{"formula": "LaYCr₂O₆", "sg": "R3", "case": "under 5 GPa", "xc": "GGA-PBE", "net magnetic moment [μB per atom]": 0.00}
{"formula": "ScYLu₂O₆", "sg": "R32", "case": "under 6 GPa", "xc": "GGA-PBEsol", "volume [Å³ per atom]": 12.7}
{"formula": "zincblende MgS", "experiment": "MgS (Fm-3m): highest zone-centre phonon 240 cm⁻¹ (infrared spectroscopy)", "xc": "r²SCAN", "remark": "without LO-TO splitting", "highest zone-center phonon frequency [cm⁻¹]": 339}
{"formula": "BaCrNiO4", "sg": "Pmmn", "xc": "PBE+U", "lattice constant a [Å]": 5.973, "lattice constant b [Å]": 12.24, "lattice constant c [Å]": 5.281}
{"formula": "TaNb₄P₅", "sg": "Amm2", "xc": "r²SCAN", "volume [Å³ per atom]": 16.0}
{"formula": "Ti₅V₂C₂N₅", "sg": "R3m", "case": "-3% isotropic strain within the (0001) plane", "xc": "GGA-PBE", "volume [Å³ per atom]": 9.1}
{"formula": "cubic SrF2", "sg": "Fm-3m", "xc": "LDA", "theoretical smallest direct gap [eV]": 7.088}
{"formula": "AlBSb2", "sg": "C2/m", "xc": "vdW-DF-C09", "volume [Å³ per atom]": 22.6}
{"formula": "Mg2Cd3Hg3S8", "sg": "P222", "xc": "vdW-DF-cx", "mean electron effective mass [electron masses]": 0.12}
{"formula": "Ca₂PtZn", "sg": "Amm2", "xc": "PET-MAD-S 1.6 (machine-learned potential)", "volume [Å³ per atom]": 24.3}
{"formula": "MnHg₄O₅", "sg": "P3m1", "xc": "r²SCAN", "net magnetic moment [μB per atom]": 0.00}
{"formula": "MgGeP₂", "sg": "R-3m", "experiment": "MgGeP2 (sphalerite, F-43m): band gap 2.0 eV", "xc": "r²SCAN", "theoretical band gap [eV]": 0.00}